Simulation summary

Compound & Symmetry & System & Method & Remark & Result & measured \\
\hline
TiTaMoRu & P4mm, tetragonal & - & MS0 & - & mean density of states in a window of roughly ±0.2 eV centred on E_F 0.702 states/eV per atom; average Fermi velocity 4.253 10⁵ m/s & - \\
Ba2LaTaO6 & R-3, rhombohedral & - & r2SCAN+rVV10 & - & volume 16.0 Å³ per atom & - \\
Zr2SSeTe2 & P3m1 & - & vdW-DF3-opt2 & - & elastic modulus C33 40.01 GPa; elastic modulus C44 12.88 GPa; Poisson's ratio ν_H in the Hill approximation 0.218 & - \\
NiTa2O6 & C2/m & - & vdW-DF & doubtful & electron effective mass m* 4.31 m0 & - \\
BaCdAu2Zn & F222 & - & HISS & - & lowest zone-center optical phonon frequency (negative if imaginary) 49.88 1/cm & - \\
RbKLi2Se2 & P4mm & - & PET-MAD-S 1.6 (machine-learned potential) & - & formation energy per atom -1.41 eV atom⁻¹ & - \\
Ti2Mo2S5Te3 & P3m1, trigonal & - & optB86b-vdW & - & mean density of states in a window of roughly ±0.4 eV centred on E_F 0.477 states/eV per atom & - \\
Mg2HgZnTe4 & Pmm2, orthorhombic & - & N12 & doubtful & average ε_∞ 8.102; directionally averaged long-wavelength refractive index 2.846 & - \\
Na2LiAg2AuC6 & C2 & - & PBEsol & - & formation energy per atom 0.44 eV atom⁻¹ & - \\
CoSiO3 & Pmma & - & TASK & - & electron effective mass m* 2.83 m0 & - \\
SrMgC2O6 & R-3 & - & MACE-MPA-0 (machine-learned potential) & - & elastic modulus C44 27.42 GPa; Poisson's ratio ν_H in the Hill approximation 0.309; speed of sound (longitudinal, polycrystalline) 6.160 km s⁻¹; aggregate shear-wave velocity V_S 3.236 km s⁻¹; θ_D from elastic constants 471.9 K & - \\
MoVCu2Ge4 & P4mm & - & PBEsol & without LO-TO splitting & maximum zone-center phonon frequency (no LO-TO splitting) 284 1/cm & - \\
Li5CuO4 & C2/m, monoclinic & (100)-plane biaxial strain: -1.5%, cell clamped out of plane & PBEsol & without LO-TO splitting & maximum zone-center phonon frequency (no LO-TO splitting) 663 1/cm & - \\
K2NaLiZn2S4 & C222, orthorhombic & - & WC & - & volume 21.0 Å³ per atom & - \\
HfZr2Se3Te3 & Cm, monoclinic & - & LDA & - & mean density of states in a window of roughly ±0.2 eV centred on E_F 0.211 states/eV per atom & - \\
BiSe & Fm-3m & - & LDA & - & volume 27.1 Å³ per atom & volume = 26.87 Å³/atom (diffraction) \\